Formula, Symmetry, Functional, Result, experiment
α-GeTe, -, rev-vdW-DF2, formation energy -0.10 eV per atom, formation enthalpy = -49.6 kJ/mol (at 298 K)
trigonal Ga2SnTeSe2, P3m1, r2SCAN+rVV10, volume 28.9 A^3/atom, -
orthorhombic Rb2CuCl4, Cmce, r2SCAN+rVV10, volume 27.5 A^3/atom, volume = 28.70 Å³/atom (diffraction)
AgNiF5, C2/c, r2SCAN+U, theoretical minimum direct energy gap 0.74 eV, -
orthorhombic U2NiSi3, Fmmm, r2SCAN, volume 18.7 A^3/atom, -
D0a TaNi3, -, PBE, net magnetization 0.00 μ_B/atom, -
orthorhombic CsK2Cu2Cl7, Cmce, r2SCAN+rVV10, crystallographic density D_x 3.18 g/cc; ΔE vs. competing phases 6 meV/atom; cohesive energy 3.26 eV per atom, -
Cu3Mn2O4F2, P-1, r2SCAN+rVV10, crystallographic density D_x 5.47 g/cc; cohesive energy 4.52 eV per atom, -